{"compound": "rhombohedral KIBr2", "space_group": "No. 166", "method": "DFT (r2SCAN)", "electron effective mass [electron masses]": 0.90}
{"compound": "cubic NbRh3", "space_group": "No. 221", "observed": "volume = 14.34 Å³/atom (diffraction)", "method": "HISS", "volume [Å³ per atom]": 14.1}
{"compound": "trigonal Cs2PdF6", "space_group": "No. 164", "method": "hybrid DFT (HSE06)", "calculated band gap [eV]": 4.37}
{"compound": "hexagonal cadmium selenide", "system": "+1.12% shear strain between [1-100] and [0001]", "observed": "unstrained CdSe (hexagonal, point group 6mm, P63mc): thermal conductivity = 6.2 W/(m K) (single crystal, in the basal plane, 293 K)", "method": "DFT (r2SCAN)", "remark": "doubtful", "lattice thermal conductivity across the c axis at 300 K [W/(m K)]": 7.358}
{"compound": "orthorhombic ordered Ge0.5Si2.5C", "space_group": "No. 25", "system": "+3.6% uniaxial strain along [100], other dimensions held", "method": "DFT (PBEsol)", "density of states within about 0.2 eV of the Fermi level [states/eV per atom]": 0.101, "energy relative to the unstrained cell [meV/atom]": 9.781, "uniaxial stress, positive in tension [GPa]": 6.462}
{"compound": "tetragonal ordered Cs0.5Li0.5I", "space_group": "No. 129", "system": "+3% uniaxial strain along [001]", "method": "DFT (PBEsol)", "static dielectric constant": 8.6}
{"compound": "tetragonal TiPd5Sb", "space_group": "No. 123", "method": "DFT (r2SCAN)", "lattice constant a [Å]": 3.958, "lattice constant c [Å]": 7.474, "density [g/cm³]": 9.953, "mean distance to the nearest neighbour [Å]": 2.713}
{"compound": "tetragonal Pd2Ni4ZnCd5", "space_group": "No. 139", "method": "DFT (PBEsol)", "longitudinal speed of sound in a polycrystal [km/s]": 4.410, "transverse speed of sound in a polycrystal [km/s]": 2.044, "elastic Debye temperature [K]": 280.3}